Computed values

With DFT-PBE, we obtain for CsRbNaScF₆ (P4/nmm) a volume per atom of 17.5 A^3/atom.
Calculations on ZrSnS₄ (P3̄m1) with PBE+D3(BJ) yield a volume per atom of 22.1 A^3/atom.
With DFT-PBE, we obtain for BiMn₂PO₆ (R3m) a volume per atom of 13.3 A^3/atom.
With TPSS, we obtain for VTaC₂ (R3̄m) (uniaxial strain ∥ [0001]: +1.5%) a volume per atom of 10.2 A^3/atom.
Calculations on wurtzite zinc telluride (P6₃mc) with MACE-MPA-0 (machine-learned potential) yield a volume per atom of 29.9 A^3/atom. In experiments on it, the volume is 27.59 Å³/atom (diffraction).
With PBE+U, we obtain for TlCrF5 (Pmn21) a volume per atom of 16.4 A^3/atom.
With DFT-PBE, we obtain for Lu2Cu9Cr3As7 (Pm) a volume per atom of 15.5 A^3/atom.
With PET-MAD-S 1.6 (machine-learned potential), we obtain for BCl₃ (boron trichloride) (P6₃/m) a volume per atom of 24.2 A^3/atom. Experimentally, it has a volume of 26.21 Å³/atom (diffraction).
Calculations on InAl₂Sb₃ (P3m1) (uniaxial strain ∥ [11̄00]: +0.5%) with DFT-PBE yield a volume per atom of 32.3 A^3/atom.
With DFT-PBE, we obtain for Bi₃V₃N₈ (Pm) (uniaxial strain ∥ [100]: -2.4%) a volume per atom of 17.2 A^3/atom.
Calculations on Ti4CN3 (C2/m) (-1% biaxial strain in the (010) plane) with GFN1-xTB (tight binding) yield a volume per atom of 9.3 A^3/atom.
Calculations on CdZn₅S₄Se₂ (P3m1) (uniaxial strain ∥ [11̄00]: +0.8%) with MACE-MPA-0+D3(BJ) (machine-learned potential) yield a volume per atom of 21.5 A^3/atom.